{"formula": "rock-salt BaO", "sg": "Fm-3m", "xc": "PW91", "theoretical band gap [eV]": 2.11, "observed": "band gap 3.8 eV"}
{"formula": "Ge1 N4 O2 Si2 Ti1", "sg": "P1, No. 1", "case": "+1.2% uniaxial strain parallel to [010]", "xc": "MACE-MPA-0 (machine-learned potential)", "energy relative to the unstrained cell [meV/atom]": 0.892, "uniaxial stress, positive in tension [GPa]": 1.779}
{"formula": "chromium(II) bromide", "sg": "C2/m, No. 12", "case": "P = 6 GPa", "xc": "LDA (VWN)", "remark": "not the ground state", "net magnetic moment [μB/atom]": 1.33}
{"formula": "SiO2", "sg": "Ama2", "xc": "rSCAN", "theoretical smallest direct gap [eV]": 6.304, "observed": "SiO2 (P42/mnm): optical gap 8.75 eV (single crystal, 290 K, optical absorption threshold)"}
{"formula": "Hf1 N4 Sr2 Zr1", "sg": "C2/m, No. 12", "case": "+1.5% uniaxial strain parallel to [100]", "xc": "PET-OMat-S (machine-learned potential)", "energy relative to the unstrained cell [meV/atom]": 2.876, "uniaxial stress, positive in tension [GPa]": 4.213}
{"formula": "Cr2 Hf1 N3", "sg": "I4/mmm, No. 139", "xc": "PBEsol", "formation energy [eV/atom]": -0.99}
{"formula": "Ag3 V1", "sg": "Pm-3m, No. 221", "case": "+1% uniaxial strain parallel to [111]", "xc": "PW91", "net magnetic moment [μB/atom]": 0.87}
{"formula": "PtCo3SiS2", "sg": "R-3m", "case": "at 20 GPa", "xc": "PBEsol", "density of states within about 0.2 eV of the Fermi level [states/eV per atom]": 0.909, "spin polarisation near the Fermi level [%]": 5.21, "largest spin moment on one atom [μB]": 0.414}
{"formula": "TiVCSn", "sg": "P3m1", "xc": "revPBE", "density of states within about 0.2 eV of the Fermi level [states/eV per atom]": 0.881, "mean Fermi velocity [10⁵ m/s]": 1.861}
{"formula": "Cd2Sn2SSe3", "sg": "R3m", "case": "+2% biaxial strain in the (10-10) plane", "xc": "LDA", "energy relative to the unstrained cell [meV/atom]": 4.839, "mean in-plane stress, positive in tension [GPa]": 1.778}
{"formula": "Ba3 S1 Si1", "sg": "Pm-3m, No. 221", "xc": "SevenNet-0 (machine-learned potential)", "shear modulus (Hill average) [GPa]": 13.45, "Young's modulus (Hill average) [GPa]": 33.86, "elastic constant C11 [GPa]": 65.19, "elastic constant C12 [GPa]": 2.43, "elastic constant C44 [GPa]": 7.00, "Poisson's ratio (Hill average)": 0.258}
{"formula": "body-centered cubic gold", "xc": "PBE+D3(BJ)", "remark": "doubtful", "density of states within about 0.2 eV of the Fermi level [states/eV per atom]": 0.282}